[AM05] Ba-Ca-Cd compound BaCa4Cd (space group P4/mmm, #123), ε_biax = +1.5% in the (001) plane (remark: without LO-TO splitting): ω_max(Γ) = 179 1/cm
[PBEsol] niobium molybdenum oxide Nb2MoO8 (space group P1, #1), ε_biax = +0.8% in the (001) plane (remark: without LO-TO splitting): ω_max(Γ) = 943 1/cm
[MACE-MPA-0 (machine-learned potential)] Sb2GeO5 (space group Cmc21, #36): maximum phonon frequency at Γ (simulation cell) = 796.1 1/cm
[PBEsol] alpha-Sn (space group Fd-3m, #227), [001] axis strained uniaxially by -0.8%: volume per atom = 34.7 Å^3/atom [experiment: unstrained Sn (Fd-3m): volume 34.19 Å³/atom (diffraction)]
[MACE-MPA-0 (machine-learned potential)] Sr3Ti2ZrO9 (space group P-3m1) (remark: without LO-TO splitting): ω_max(Γ) = 821 1/cm
[HISS+SOC] potassium cobalt selenide KCoSe2 (space group R3m, #160) (remark: doubtful): hole eff. mass (directional harmonic avg.) = 0.491 mₑ
[r2SCAN] RuPb (space group Pm-3m) (remark: without LO-TO splitting): ω_max(Γ) = 134 1/cm
[r2SCAN] AlB2N3 (space group P3m1, #156), under uniaxial strain of +1% in the [11-20] direction, other dimensions fixed: elastic strain energy = 1.126 meV atom⁻¹, uniaxial tensile stress (negative in compression) = 5.467 GPa
[MACE-MPA-0 (machine-learned potential)] Sc-Ti-Cu compound Sc3TiCu4 (space group P4/mmm, #123): volume per atom = 16.7 Å^3/atom
[r2SCAN] AlIn4P4As (space group Imm2, #44): ΔEf = -0.43 eV/atom
[HSE06] BaPb3Sb2O (space group I4mm): density = 8.024 g/cm3, nearest-neighbor distance averaged over all atoms = 2.785 angstrom, lattice parameter a = 4.964 angstrom, lattice constant c = 17.11 angstrom, average Pb nearest-neighbor distance = 2.692 angstrom
[PET-OMAD-S (machine-learned potential)] ZrSiC2 (space group P3m1, #156), ε_biax = -2.4% in the (0001) plane: volume per atom = 12.9 Å^3/atom
[PBEsol] WGeO4 (space group I41md, #109): vt (polycrystal) = 3.409 km s⁻¹, Debye temperature from elastic wave velocities = 503.8 K
[GAM] Sr-Pd-Zn-Ga compound SrPdZnGa2 (space group I-4m2, #119): volume per atom = 21.8 Å^3/atom
[PET-OMAD-S+D3(BJ) (machine-learned potential)] SrCaNCl (space group R-3m): C44 = 40.04 GPa, νH = 0.243, polycrystalline longitudinal sound velocity = 5.507 km s⁻¹, vt (polycrystal) = 3.207 km s⁻¹, Debye temperature from elastic wave velocities = 393.4 K
[HSE06] Ti-In compound Ti4In3 (space group P6/mmm, #191): volume per atom = 18.9 Å^3/atom
[PET-OMAD-S+D3(BJ) (machine-learned potential)] Zn3Hg2SeTe4 (space group R3m, #160): bulk modulus K = 52 GPa
[r2SCAN] indium aluminum phosphide In3Al4P7 (space group R3m, #160), [1-100] axis strained uniaxially by +1.2%: min. optical phonon freq. at Γ (imag. as negative) = 38.84 1/cm
[optB88-vdW] rock-salt HfN (space group Fm-3m), +3.6% shear strain between [110] and [001]: electronic DOS in a window of about ±0.2 eV centered on the Fermi energy = 0.301 states/eV per atom, mean magnitude of the group velocity on the Fermi surface = 10.75 10⁵ m/s, elastic strain energy = 5.366 meV atom⁻¹, tangential stress = 4.239 GPa
[MACE-MPA-0 (machine-learned potential)] Mg2BN2Br (space group C2/c, #15): min. optical phonon freq. at Γ (imag. as negative) = 67.62 1/cm
[PET-MAD-S 1.6+D3(BJ) (machine-learned potential)] Zr2S3Se (space group C2/m): Voigt–Reuss–Hill shear modulus = 18.86 GPa, isotropic Young's modulus in the Voigt–Reuss–Hill (VRH) scheme = 47.92 GPa, νH = 0.270
[LDA] indium tantalum niobium oxide In2TaNbO8 (space group P2, #3), ε_biax = -0.75% in the (010) plane: calculated E_gap = 3.36 eV
[r2SCAN] Pd-Cu-Al compound Pd2CuAl4 (space group P4/mmm, #123): phonon contribution to the basal-plane electrical resistivity at 300 K = 7.004 uOhm cm, phonon resistivity ρph parallel to c at T = 300 K = 8.438 uOhm cm, dimensionless electron–phonon coupling λel-ph = 0.364, electronic mean free path at T = 300 K = 13.94 nm
[vdW-DF2] H4GeNCl3 (space group R3, #146): volume per atom = 18.8 Å^3/atom